First-principles data

* beta-silicon carbide, Sb_Si, substituted fraction x = 1/16: DFT (PBE) (remark: doubtful) substitution energy E_sub 4.12 eV
* Ni2Si (Fmmm): DFT (PBEsol) average volume per atom 10.6 Å³/atom [experiment: Ni2Si (P63/mmc): volume = 10.22 Å³/atom (diffraction)]
* Li2CdGeSe4 (I-42m), In substituting for Cd, 1 in 5: DFT (PBE) (remark: doubtful) substitution energy E_sub 0.50 eV
* Na4AgCl5 (C2/m), S_Cl (site 3 of 3), substituted fraction x = 1/15: DFT (PBE) cell spin magnetic moment 0.999 μB, maximum local spin moment 0.200 μB